Calculated properties

When 3R-ZrCl2 (No. 160) is calculated with HSE06+D3, the calculated bandgap energy is 1.38 eV.

In experiments on PtS (P42/mmc), the band gap is 0.64 eV (tetragonal, B17, polycrystal, thermal gap, p-type). We ran G₀W₀@HSE06 on cooperite (PtS) (geometry: r2SCAN) and found that its calculated bandgap energy is 1.78 eV.

In experiments on PbO2 (P42/mnm), the optical gap is 1.7 eV (β). When β-PbO2 (P42/mnm) is calculated with LAK, the calculated bandgap energy is 0.00 eV.

Experiment gives CsAuBr3 (I4/mmm) a band gap of 1.6 eV. We ran HSEsol on tetragonal CsAuBr3 perovskite (No. 139) and found that its calculated bandgap energy is 1.22 eV.

In experiments on ZrSeS (alloy, P-3m1), the band gap is 1.32 eV (optical absorption). When ZrSeS (P3m1) is calculated with DFT-r2SCAN, the calculated bandgap energy is 1.00 eV.

We ran SCAN on LiBH4 (Pnma) and found that its calculated bandgap energy is 7.60 eV.

In experiments on Ag2In2GeSe6 (Cc), the optical gap is 1.59 eV (single crystal, 200 K). When Ag2In2GeSe6 (No. 9) is calculated with PBE0, the calculated bandgap energy is 2.13 eV.

When half-Heusler HfPtSn is calculated with HSE06+D3, the calculated bandgap energy is 1.29 eV.

Experimentally, GeI2 (P-3m1) has a band gap of 2.59 eV (optical measurement). When CdI2-type GeI2 (P-3m1) (on the r2SCAN+rVV10 structure) is calculated with QSGW, the calculated bandgap energy is 3.13 eV.

When NaYTe4O10 (No. 133) is calculated with BEEF-vdW, the calculated bandgap energy is 3.21 eV.

In experiments on SiP2 (phase not stated), the band gap is 2.0 eV. When pyrite-type SiP2 is calculated with DFT-HSE06, the calculated bandgap energy is 0.00 eV.

When hexagonal La2O2S is calculated with DFT-HSE06, the calculated bandgap energy is 4.09 eV.

Experiment gives LiYF4 (I41/a) a band gap of 10.3 eV (scheelite, single crystal). When scheelite LiYF4 (geometry: r2SCAN) is calculated with an optimally tuned hybrid with spin-orbit coupling, the calculated bandgap energy is 13.44 eV.

When CaTiO3 (orthorhombic, Pnma) is measured, the band gap is 3.6 eV. When cubic perovskite CaTiO3 is calculated with DFT-HSE06, the calculated bandgap energy is 3.42 eV.

Measurements on AgNbO3 (Pbcm) find an optical gap of 2.8 eV (roughly, at an unstated temperature, by optical absorption, on a polycrystal). When orthorhombic perovskite AgNbO3 (No. 57) (geometry: r2SCAN) is calculated with LC-ωPBE, the calculated bandgap energy is 8.43 eV.

Experimentally, TlSbS2 (P-1) has a band gap of 1.42 eV (thermal gap, conductivity vs temperature). When weissbergite (TlSbS2) (No. 2) is calculated with PBE+D3, the calculated bandgap energy is 1.13 eV.